Experiment gives TiSi (Pnma) a band gap of 0 eV (metallic, no gap). According to HISS, TiSi (titanium monosilicide) (P63/mmc) has a calculated band gap of 0.00 eV. At the DFT-HSE06 level, FeIr5 (Cmmm) (+1.2% uniaxial strain along [100]) shows a calculated band gap of 0.00 eV. At the DFT-HSE06 level, Sc2InN3 (P-3m1) (+1% uniaxial strain along [0001]) shows a calculated band gap of 2.06 eV. According to DFT-r2SCAN, CoNiTe4 (P21/c) has a calculated band gap of 0.00 eV. According to HISS, BiSb3S4Te2 (Cm) (-2% uniaxial strain along [010]) has a calculated band gap of 1.03 eV. At the TASK level, Cu2AgAlS4 (I-42m) shows a calculated band gap of 0.00 eV. At the DFT-HSE06 level, Ac2O3 (actinium oxide) (P-3m1) (at 12 GPa) shows a calculated band gap of 5.23 eV. According to MN12-SX, In2Al2PSb3 (R3m) has a calculated band gap of 0.00 eV. According to PBEsol+DMFT, WMo3 (Cmmm) has a calculated band gap of 0.00 eV. At the DD-RSH-CAM+SOC level, Ca2LaTaO6 (R-3) shows a calculated band gap of 6.69 eV. According to DFT-HSE06, Ti2PtNiGe2 (R3m) (-1% uniaxial strain along [0001]) has a calculated band gap of 1.19 eV. According to DFT-r2SCAN, AlRhF6 (R-3) has a calculated band gap of 2.48 eV. At the DFT-HSE06 level, Rh3In4 (R-3m) shows a calculated band gap of 0.00 eV. At the DFT-HSE06 level, AlFeO3 (Amm2) (remark: not the ground state; doubtful) shows a calculated band gap of 2.23 eV. At the DFT-r2SCAN level, RuCuAl2 (Fm-3m) shows a calculated band gap of 0.00 eV. According to HSEsol, YScAu (I4mm) has a calculated band gap of 0.00 eV. According to DD-RSH-CAM, CsLiCdO2 (P3m1) has a calculated band gap of 3.70 eV. At the vdW-DF-C09 level, Ge2TiNbO6 (R3) shows a calculated band gap of 0.00 eV. At the optB86b-vdW level, InSn2 (C2/m) shows a calculated band gap of 0.00 eV. Measurements on unstrained BaCu2Se2 (Pnma) find a band gap of 1.63 eV (diffuse reflectance). According to DFT-PBEsol, BaCu2Se2 (P-3m1) (on the lattice of SrCu2Se2) has a calculated band gap of 0.78 eV. According to HSE12s, YCdCu (I4mm) (on the lattice of YAgCu) has a calculated band gap of 0.00 eV. According to DFT (LDA), AlB3N4 (P-43m) has a calculated band gap of 3.49 eV. At the DFT-r2SCAN level, AgGa4AlTe8 (P-42m) shows a calculated band gap of 0.54 eV. According to evGW@r²SCAN, CdIn2SiN4 (I-42m) (at 10 GPa) has a calculated band gap of 2.01 eV. According to r²SCAN+rVV10, VNi2Al3 (P4/mmm) has a calculated band gap of 0.00 eV. According to DFT-PBEsol, Ge (germanium) (I4/mmm) has a calculated band gap of 0.00 eV. According to r²SCAN+rVV10+SOC, MgAu2F8 (C2/m) has a calculated band gap of 1.99 eV. According to DFT-HSE06, In5GaN6 (P31m) has a calculated band gap of 1.01 eV. Measurements on unstrained AuAl2 (Fm-3m) find a band gap of 0 eV (a metal, no gap). According to DFT-PBEsol, purple plague (AuAl2) (Fm-3m) (-1.5% biaxial strain in the (111) plane) has a calculated band gap of 0.00 eV. According to OFR2, Mg3ZnO4 (C2/m) (+1.5% biaxial strain in the (100) plane, other dimensions held) has a calculated band gap of 3.18 eV. According to HSE12, HfAuAl (P63/mmc) has a calculated band gap of 0.00 eV. According to DFT (LDA), Ta2CO (P-3m1) has a calculated band gap of 0.00 eV.